Calculated properties

When ordered W$_{0.75}$Mo$_{0.25}$Se$_{0.5}$Te$_{1.5}$ in Pm, #6 (ε$_{biax}$ = -4.5% in the (001) plane) is calculated with r2SCAN+D3(BJ), the average volume per atom is 23.2 Å3/atom.
We ran PET-OMAD-S (machine-learned potential) on ordered Ta$_{0.5}$Nb$_{0.5}$C in P$\bar{6}$m2, #187 and found that its formation energy from the elements is -0.59 eV per atom.
When InGaSe$_3$ in P6$_3$/mmc, #194 is calculated with SevenNet-0 (machine-learned potential) (remark: without LO-TO splitting), the maximum zone-center phonon frequency (no LO-TO splitting) is 237 cm-1.
When Ca$_2$CoGe$_3$ in P6/mmm, #191 is calculated with PBE, the unit-cell parameter a is 9.454 Å and the length of lattice vector c is 4.259 Å.
When TaMo$_3$As$_4$ in P$\bar{6}$m2, #187 is calculated with PBE, the calculated band gap is 0.00 eV.
When CaMgNH in I4$_1$md, #109 (ε$_{biax}$ = +1.5% in the (100) plane) is calculated with r2SCAN0, the calculated minimum direct energy gap is 3.716 eV.
When ordered PbS$_{0.125}$Te$_{0.875}$ in Pmmm, #47 is calculated with PBEsol (remark: doubtful), the electron effective mass is 0.13 m_e.
We ran WC on VNbN$_2$ in P3m1, #156 and found that its density of electronic states g(E) within roughly 0.2 eV on either side of the Fermi level is 0.558 states/eV per atom and its average Fermi velocity is 2.644 10⁵ m/s.
We ran LDA on ordered W$_{0.25}$Mo$_{0.75}$Se$_2$ in P$\bar{6}$m2, #187 (ε$_{biax}$ = +1% in the (0001) plane) and found that its strain-induced change in total energy is 2.591 meV per atom and its average in-plane stress (tensile positive) is 2.306 GPa.
We ran PBEsol on an ultrathin sheet of AlBSb$_2$ and found that its E$_{vac}$ − E$_{CBM}$ is 4.19 eV.
We ran PBE on half-Heusler YPtBi (uniaxial strain ∥ [111]: +1%) and found that its average volume per atom is 25.7 Å3/atom.
We ran PBEsol on an ultrathin sheet of ReMo₂WSe₈ and found that its work function is 4.07 eV.
We ran RPBE on Sr$_2$TiPbO$_6$ in P4/mmm, #123 and found that its average volume per atom is 14.5 Å3/atom.
When Li3N in P6/mmm is calculated with PBEsol (remark: doubtful), the direction-averaged optical dielectric constant is 5.931 and the n$_{avg}$ (long-wavelength limit, mean over directions) is 2.435. When it is measured, the refractive index is 2.12 (at 589 nm, only one index listed).
When TiSnTe$_4$ in P2/m, #10 is calculated with rev-vdW-DF2, the formation energy from the elements is -0.38 eV per atom.
When TaSbO5 in Cmcm is calculated with PBE, the lowest optical phonon frequency at Γ (imaginary shown as negative) is 48.56 cm-1.
When cubic CsPbF$_3$ in Pm$\bar{3}$m, #221 (ε$_{biax}$ = -1.5% in the (001) plane) is calculated with PBEsol, the average volume per atom is 21.7 Å3/atom. As measured, unstrained CsPbF3 (Pm-3m) has a volume of 22.12 Å³/atom (diffraction).
When Ca$_3$SiTe in P$\bar{6}$m2, #187 is calculated with PET-OMat-S (machine-learned potential), the modulus of rigidity (Hill average) is 13.77 GPa, the Young's modulus (Voigt–Reuss–Hill average) is 36.47 GPa, the Poisson's ratio ν$_H$ in the Hill approximation is 0.324, the aggregate compressional wave velocity V$_P$ is 4.195 km s⁻¹, the aggregate shear-wave velocity V$_S$ is 2.141 km s⁻¹ and the θ$_D$ from elastic constants is 228.6 K.
We ran LDA on ZnSiN$_2$ in P2$_1$/c, #14 ((001) biaxial strain, ε$_∥$ = -1.5%, ε$_⊥$ = 0) and found that its strain-induced change in total energy is 6.727 meV per atom and its average in-plane stress (tensile positive) is -7.028 GPa.
When HfTi$_2$Ni$_3$Sn$_3$ in Imm2, #44 (uniaxial strain ∥ [001]: +1.6%) is calculated with SevenNet-0+D3(BJ) (machine-learned potential), the average volume per atom is 17.6 Å3/atom.
When Hf$_4$CP$_4$ in I4/mmm, #139 is calculated with PBEsol, the average volume per atom is 23.3 Å3/atom.
We ran PBE on 2H-Si$_{0.5}$Ge$_{0.5}$ and found that its average volume per atom is 21.9 Å3/atom.
When CuZr in Cm, #8 is calculated with revPBE, the formation energy from the elements is -0.11 eV per atom.
We ran PBE0@PBE on Cs$_2$GeCl$_6$ in Fm$\bar{3}$m, #225 and found that its calculated band gap is 4.27 eV.